DFT results

Crystal  Symmetry  Functional  Atomic volume [Å³ per atom]  lab value
Na2Ni2Pd3S6  Immm  r2SCAN+rVV10  17  -
triclinic MnCs2O4  P-1  r2SCAN+U  21  MnCs2O4 (Pnma): volume 20.99 Å³/atom (diffraction)
cubic Rh5Fe3  Im-3m  r²SCAN  14  -
monoclinic KOH·H2O  P2_1  HSE06+D3  10  -
monoclinic Sr2CN2Cl2  C2/m  PBE  22  volume 20.98 Å³/atom (diffraction)
PtCd4  I4/m  r²SCAN  19  -
trigonal Tc2NiO8  P-3  r²SCAN  15  -
tetragonal BaNaH3  I4/mcm  r²SCAN  16  -
rhombohedral Rh17La2  R-3m  r²SCAN  16  -
monoclinic IrI3  C2/m  r2SCAN+D4  33  -
hexagonal CuGdGe  P6_3/mmc  r²SCAN  20  -
tetragonal Bi2YbTe4  I4_1/amd  r²SCAN  35  -
Cr3Hf2Ta2O12  C2/m  PBE  12  -
hexagonal InAu  P6_3/mmc  r²SCAN  22  -
orthorhombic NbAgCs2Se4  Fddd  r2SCAN+rVV10  34  volume 34.89 Å³/atom (diffraction)
trigonal WNiCsCl6  P3m1  r2SCAN+U+rVV10  30  -